Simulation summary

With mBJ, we obtain for S incorporated on the F sublattice in cubic CaF2 (1 in 16) a total spin moment per cell of 1 μB and a highest spin moment of any atom of 0.700 μB.

Calculations on a neutral W self-interstitial in ordered WS1.25Se0.75 (space group P3m1, #156) (36-atom cell) with DFT (PBE) yield a total spin moment per cell of 0.000 μB and a highest spin moment of any atom of 0.000 μB.

With SevenNet-0 (machine-learned potential), we obtain for HfZrO4 (space group P21/m) a cell volume per atom of 11.5 A^3/atom.

With DFT (PBEsol), we obtain for In substituting for Ge (site 2 of 2) in Ge5HfN8 (space group I-4) (1 in 10) (remark: doubtful) a total spin moment per cell of 0.996 μB.

With DFT (PBEsol), we obtain for ZnCuAl4O8 (space group F-43m) an E_f of -2.51 eV/atom.

With PET-MAD-S 1.6 (machine-learned potential), we obtain for MoWS3O (space group Amm2, #38) a cell volume per atom of 16.2 A^3/atom.

With PW91, we obtain for Cr incorporated on the vanadium sublattice in VWC2 (space group Pmm2, #25) (25% Cr) (remark: doubtful) a mean density of states in a window of roughly ±0.4 eV centred on E_F of 0.524 states/eV per atom.

Calculations on Sc6B2TlSn (space group Fm-3m, #225) with DFT (PBEsol) yield a cell volume per atom of 19.7 A^3/atom.

Calculations on a film, in (110) orientation, of SnTiS4 (about 8 Å thick (on the ordered crystal's own axes), with Te for the outermost S) with HSE06 hybrid DFT yield a calculated bandgap energy of 0.75 eV.

With r2SCAN meta-GGA, we obtain for Pb5SnO8 (space group P42212, #94) an E_f of -1.35 eV/atom.

Calculations on a NiFeB2(010) slab (space group Amm2, #38) (7.1 Å film) with DFT (PBEsol) yield a mean density of states in a window of roughly ±0.2 eV centred on E_F of 0.591 states/eV per atom, a spin polarization near the Fermi level of -23.29 % and a highest spin moment of any atom of 1.911 μB.

With DFT (PBEsol), we obtain for chalcopyrite GaCuS2 a cell volume per atom of 18.6 A^3/atom. In experiments on GaCuS2 (I-42d), the volume is 18.75 Å³/atom (diffraction).